{"compound": "NbMo2CrN4", "space_group": "P3m1, no. 156", "method": "DFT (LDA)", "remark": "doubtful: it includes the strain energy of another functional's geometry", "formation energy per atom [eV per atom]": -0.96}
{"compound": "epsilon-tellurium tetraiodide", "system": "(001) plane strained biaxially by -2.4%", "method": "DFT (LDA)", "remark": "doubtful", "direction-averaged hole mass mh (harmonic mean) [m₀]": 1.381}
{"compound": "MgHg4S4Te", "space_group": "I-4m2, no. 119", "method": "MACE-MPA-0 (machine-learned potential)", "shear modulus (VRH average) [GPa]": 14.21, "VRH-averaged elastic modulus E [GPa]": 38.60, "elastic stiffness coefficient c11 [GPa]": 69.56, "elastic stiffness coefficient c12 [GPa]": 25.33, "elastic stiffness coefficient c13 [GPa]": 40.29, "elastic stiffness coefficient c33 [GPa]": 58.33}
{"compound": "Cd3Hg2S3Te2", "space_group": "I-4m2, no. 119", "system": "ε_[001] = -1.2%, uniaxial", "method": "DFT-r2SCAN", "energy relative to the unstrained structure [meV per atom]": 0.327, "uniaxial stress σ (positive in tension) [GPa]": -0.258}
{"compound": "TiTa2NbS8", "space_group": "P2/m, no. 10", "system": "[100]–[001] shear strain: +1.8%", "method": "r²SCAN-L", "electronic density of states near the Fermi level (within about 0.4 eV) [states/eV per atom]": 0.497}
{"compound": "TaWCo3", "space_group": "Cc, no. 9", "method": "DFT-PBEsol", "formation energy per atom [eV per atom]": -0.10}
{"compound": "MgNb2O6", "space_group": "P-31m", "method": "HSE12", "calculated minimum direct energy gap [eV]": 5.352, "expt.": "MgNb2O6 (Pbcn): optical gap 4.2 eV (single crystal, 15 K, optical absorption edge)"}
{"compound": "BaZrO3", "space_group": "I4/mcm", "system": "+2.25% shear strain between [100] and [001]", "method": "evGW@r²SCAN", "calculated energy gap [eV]": 5.44, "expt.": "unstrained BaZrO3 (cubic perovskite, Pm-3m): band gap 5.3 eV"}
{"compound": "La2YBiTe2", "space_group": "Imm2", "system": "+2.4% uniaxial strain along [001]", "method": "HSE12", "calculated energy gap [eV]": 0.00}
{"compound": "Au3Sn4", "space_group": "C2/m", "method": "PET-OMAD-S (machine-learned potential)", "bulk elastic modulus [GPa]": 79}
{"compound": "hafnia", "space_group": "Pmn21, no. 31", "system": "[100]–[010] shear strain: +3.38%", "method": "DFT-PBEsol", "remark": "doubtful", "direction-averaged hole mass mh (harmonic mean) [m₀]": 3.384}
{"compound": "InSbSSe2", "space_group": "P3m1, no. 156", "system": "ε_[11-20] = +1%, uniaxial", "method": "HSE06+D3(BJ)", "electron effective mass [m₀]": 0.17}